Calculated properties

Task: estimate the PBE result for CsFeSeO4 in C2.
Answer: net magnetic moment 0.00 μB/atom

Task: estimate the HSE06 result for BaGa2Se4 in I-4.
Answer: calculated band gap 3.05 eV

Q: What does r2SCAN give for Ca2PbSnTe4 in P4/mmm?
A: The volume is 33.2 Å³/atom.

Q: What does r2SCAN give for Zr3Cd in Pm-3m, no. 221?
A: The net magnetic moment is 0.00 μB/atom.

Task: estimate the HSE06 result for BaCaTc2O6 in R32.
Answer: net magnetic moment 0.00 μB/atom

Q: What does r²SCAN+rVV10 give for NiVF6 in R-3, no. 148?
A: The volume is 11.4 Å³/atom.

Q: What does r2SCAN give for InPbBi2 in P-6m2, no. 187?
A: The density is 8.96 g/cm³, the energy above competing phases is 117 meV/atom, the cohesive energy is 2.37 eV/atom and the states at Fermi level is 0.41 per eV per atom.

Task: estimate the PBE result for LuBO3 in Pnma, no. 62.
Answer: volume 11.8 Å³/atom
In experiments on LuBO3 (R-3c), the volume is 11.31 Å³/atom (diffraction).

Q: What does PBE give for RbLuTiO4 in P4/nmm, no. 129?
A: The volume is 14.6 Å³/atom.

Q: What does r²SCAN+U+rVV10 give for TiBr2Cl in Cmcm, no. 63 (remark: the magnetic order is undecided)?
A: The net magnetic moment is 0.25 μB/atom.

Task: estimate the r2SCAN result for Sm2Mg7Sb7 in P-3m1 (remark: 4f moments left out).
Answer: net magnetic moment 0.00 μB/atom

Q: What does r²SCAN+rVV10 give for K2VO2(AsO4) in P1, no. 1?
A: The calculated band gap is 3.06 eV.